Simulation summary

[r2SCAN] SrCd2O3 (Immm, No. 71): cell volume per atom = 14.9 A^3/atom
[r2SCAN] Pm2Au5 (Ibam, No. 72): cell volume per atom = 21.9 A^3/atom
[r2SCAN] Er2Mn2C3 (C2/m, No. 12): cell volume per atom = 13.0 A^3/atom
[r2SCAN] pyrite-type PdAs2: cell volume per atom = 18.3 A^3/atom; vs experiment: volume = 17.81 Å³/atom (diffraction)
[r2SCAN] ordered ZnSe0.5S0.5 (P-4m2, No. 115): cell volume per atom = 21.1 A^3/atom
[rev-vdW-DF2] AuSiP (R3m, No. 160): cell volume per atom = 20.4 A^3/atom
[r2SCAN] Hf4Co (Cmcm, No. 63): cell volume per atom = 19.9 A^3/atom
[r2SCAN] Ti4SnC3 (P63/mmc): cell volume per atom = 12.5 A^3/atom
[optB86b-vdW] BaIrSi (P4/nmm): cell volume per atom = 27.0 A^3/atom
[r2SCAN] ZrTe4 (P4/mcc): cell volume per atom = 32.6 A^3/atom
[r2SCAN+rVV10] Ag3TiTe4 (P-43m, No. 215): cell volume per atom = 32.0 A^3/atom
[PBEsol] Tc2Al (I4/mmm): cell volume per atom = 13.8 A^3/atom
[r2SCAN] MnP-type PtGe (Pnma): cell volume per atom = 16.4 A^3/atom; vs experiment: volume = 16.08 Å³/atom (diffraction)
[r2SCAN+rVV10] HfSBr (Pmmn, No. 59): cell volume per atom = 23.5 A^3/atom
[r2SCAN+D4] SbAs3Te6 (Cm, No. 8): cell volume per atom = 30.7 A^3/atom
[r2SCAN] Sc2Zn3 (Cmcm): cell volume per atom = 17.9 A^3/atom